Computed values

monoclinic Mn3CaGeO8 (space group Cm)
functional: r2SCAN+U
largest atomic moment: 4.18 μB
magnetisation: 0.00 T
lead of parallel spins over the best other order: -5 meV per magnetic atom

rhombohedral CoCa4O5 (space group R-3m)
functional: r2SCAN+U
remark: the magnetic order is undecided
net magnetic moment: 0.3 μB/atom

monoclinic BeLiPO4 (space group Pc)
functional: r2SCAN0
calculated least direct gap: 9.79 eV
density: 2.74 g/cm³
energy above competing phases: 9 meV/atom

triclinic Fe2CsO4 (space group P-1)
functional: r2SCAN+U
remark: the magnetic order is undecided
net magnetic moment: 0.0 μB/atom

trigonal Au2GdBaGe2 (space group P-3m1)
functional: r²SCAN
bulk modulus: 70 GPa

hexagonal Cd3Sc (space group P63/mmc)
functional: r²SCAN
density: 7.52 g/cm³
energy above competing phases: -26 meV/atom
cohesive energy: 2.05 eV/atom
states at Fermi level: 0.55 per eV per atom

TlC4Cl (space group P1)
functional: HSE
calculated band gap: 0.3 eV

tetragonal NbTaRb2O6 (space group P4mm)
functional: r²SCAN
volume: 16 Å³/atom

C15 Ru2La (space group Fd-3m)
functional: GGA-PBE
volume: 19 Å³/atom
measured: volume 19.49 Å³/atom (diffraction)

monoclinic PdSe2 (space group C2/c)
functional: r2SCAN+rVV10
volume: 20 Å³/atom
measured: PdSe2 (Pbca): volume 21.20 Å³/atom (diffraction)

trigonal SrK2Te2 (space group P-3m1)
functional: HSE
calculated least direct gap: 2.97 eV

orthorhombic AlIrSc (space group Pnma)
functional: r²SCAN
density: 8.58 g/cm³
energy above competing phases: 21 meV/atom
cohesive energy: 5.95 eV/atom
states at Fermi level: 0.54 per eV per atom

cubic PtMgLiSb (space group F-43m)
functional: r²SCAN
formation energy: -0.5 eV/atom

tetragonal Fe5Cu2S8 (space group P-42m)
functional: r²SCAN
volume: 19 Å³/atom

rhombohedral Mg17La2 (space group R-3m)
functional: r²SCAN
net magnetic moment: 0.0 μB/atom

monoclinic Co3MgO6 (space group C2/m)
functional: r2SCAN+U
volume: 10 Å³/atom